Computed values

Calculations on shandite-type Co3In2S2 with r2SCAN meta-GGA yield an electronic density of states near the Fermi level (within about 0.2 eV) of 0.653 states/eV per atom.
With GGA-PBE, we obtain for SnGeSi10 (Cm, #8) a mean atomic volume of 21.8 A^3/atom.
Calculations on MgMnS2 (C2/m) (+0.75% shear strain between [001] and [010]) with PET-OMat-S (machine-learned potential) (remark: doubtful: it relaxed to a cell whose proportions differ from the given one's by over 8%) yield a strain energy Es of 0.092 meV atom⁻¹ and a τ_shear of 0.222 GPa.
Calculations on Ni (nickel) (Fm-3m, #225) with AM05 yield a total magnetic moment per atom of 0.65 Bohr magnetons per atom. In the lab, it shows a saturation moment per atom of 0.616 μB (fcc, ground state, T = 0).
With PBEsol+D3, we obtain for wurtzite magnesium oxide (pressurized to 3 GPa) a mean atomic volume of 10.8 A^3/atom. Measurements on MgO (Fm-3m) at ambient pressure find a volume of 9.34 Å³/atom (300 K, diffraction).
Calculations on MnZnTe2 (R-3m, #166) with GGA-PBE yield a mean atomic volume of 24.6 A^3/atom.
Calculations on ZnSnAs2 (zinc tin arsenide) (I-42d, #122) (keeping the ZnGeAs2 lattice) with GGA-PBEsol yield a calculated lowest direct bandgap of 0.354 eV. Experiment gives unstrained ZnSnAs2 (I-42d) a band gap of 0.67 eV.
Calculations on YTaO4 (yttrium tantalate) (Pbcn, #60) with MACE-MPA-0 (machine-learned potential) yield a formation enthalpy of -3.26 eV atom⁻¹. In the lab, YTaO4 (M' monoclinic, P2/c) shows a formation enthalpy of -2067 kJ/mol, or -3.571 eV/atom (powder, 298 K, oxide melt solution calorimetry with literature oxide enthalpies).